Computed values

We ran AM05 on SbSO (I4/mmm, tetragonal) (+1% uniaxial strain along [110]) and found that its lowest optical phonon at the zone centre (negative if imaginary) is 31.96 cm⁻¹. We ran PET-OMat-S (machine-learned potential) on Al8Sc3Ba (P3m1, trigonal) and found that its shear modulus (Hill average) is 45.15 GPa, its Young's modulus (Hill average) is 109.9 GPa, its elastic constant C11 is 139.0 GPa, its elastic constant C12 is 37.38 GPa, its elastic constant C13 is 40.06 GPa and its elastic constant C33 is 84.18 GPa. When TaCrC (P3m1) (+0.75% biaxial strain in the (11-20) plane) is calculated with r²SCAN, the lattice constant a is 3.014 Å, the lattice constant c is 4.568 Å, the density is 11.38 g/cm³, the mean distance to the nearest neighbour is 2.045 Å, the shortest distance from Cr to its first shell of neighbours is 1.984 Å and the longest distance from Cr to its first shell of neighbours is 1.999 Å. We ran GGA-PBEsol on ZnSr2O3 (Pnma, orthorhombic) (+2% biaxial strain in the (100) plane) and found that its volume is 14.6 Å³ per atom. When SnAu2Mg (P4/mmm, tetragonal) is calculated with PBEsol+SOC, the volume is 18.8 Å³ per atom. We ran PET-OMat-S (machine-learned potential) on NbTa3AsP3 (Cm, monoclinic) and found that its transverse speed of sound in a polycrystal is 3.242 km/s and its elastic Debye temperature is 422.8 K. When Ga3AlPBi3 (Amm2, orthorhombic) is calculated with HSE, the lowest optical phonon at the zone centre (negative if imaginary) is 30.46 cm⁻¹. When Zn4SSe2Te (I-42m, tetragonal) is calculated with Stillinger-Weber (force field), the volume is 23.5 Å³ per atom. When ZrHf2S3Se3 (P3m1, trigonal) (at 0.5 GPa) is calculated with HSE06+D3, the volume is 23.8 Å³ per atom. When GaAlAs2O8 (I-4m2, tetragonal) is calculated with MACE-MPA-0 (machine-learned potential), the highest zone-centre vibration of the computed cell is 886.0 cm⁻¹. We ran r²SCAN on CuBa2O2F2 (I4/mmm, tetragonal) (+3.6% shear strain between [110] and [001]) (remark: without LO-TO splitting) and found that its highest zone-center phonon is 530 cm⁻¹. We ran HSE on ScCa2O3 (Immm, orthorhombic) and found that its formation energy is -2.91 eV per atom. When BiIn2SbS2 (Cm, monoclinic) (-3% uniaxial strain along [010]) is calculated with r2SCAN+D3(BJ), the longest distance from In to its first shell of neighbours is 2.858 Å and the mean transverse strain is 0.897 %. When MoTa2 (Fmmm, orthorhombic) is calculated with HSE, the density of states within about 0.2 eV of the Fermi level is 0.730 states/eV per atom and the mean Fermi velocity is 6.618 10⁵ m/s. When InB3N4 (P-43m, cubic) (at 6 GPa) is calculated with M06-SX, the computed band gap is 5.06 eV. When B3 beryllium telluride (+1.5% uniaxial strain along [001], other dimensions held) is calculated with DFT-LDA, the computed band gap is 1.90 eV. As measured, unstrained BeTe (zinc blende, F-43m) has a band gap of 2.8 eV (300 K, indirect, optical reflection). When anatase (titania) (+1.6% uniaxial strain along [001]) is calculated with r²SCAN, the lattice constant a is 3.760 Å, the lattice constant c is 9.738 Å, the density is 3.853 g/cm³, the mean distance to the nearest neighbour is 1.930 Å, the shortest distance from O to its first shell of neighbours is 1.930 Å and the longest distance from O to its first shell of neighbours is 2.000 Å. As measured, unstrained TiO2 (anatase, I41/amd) has a = 3.782, c = 9.502 Å (single crystal, diffraction) and a density of 3.894 g/cm³ (298 K). When Sc2Ba2O5 (C2/m, monoclinic) is calculated with r²SCAN, the lattice constant a is 11.75 Å, the lattice constant b is 4.220 Å, the lattice constant c is 6.294 Å, the density is 4.960 g/cm³, the mean distance to the nearest neighbour is 2.129 Å and the β of the conventional cell is 107.4 °. We ran mBEEF on AlAu (P-6m2, hexagonal) and found that its volume is 18.1 Å³ per atom. When TiCdLiNaO4 (I-4, tetragonal) (+3% biaxial strain in the (001) plane, other dimensions held) is calculated with HSE, the computed smallest direct gap is 5.100 eV. We ran MACE-MPA-0 (machine-learned potential) on Al4Cr (Im-3m, cubic) and found that its volume is 18.2 Å³ per atom. When La3P2Se (Immm, orthorhombic) is calculated with GGA-PBEsol, the bulk modulus is 79 GPa. We ran HSE on BaZn3Si (I4mm) and found that its computed band gap is 0.00 eV. When Ga2AlAg3O6 (C2/m, monoclinic) (+2% uniaxial strain along [001], other dimensions held) is calculated with r²SCAN, the static dielectric constant is 10.7.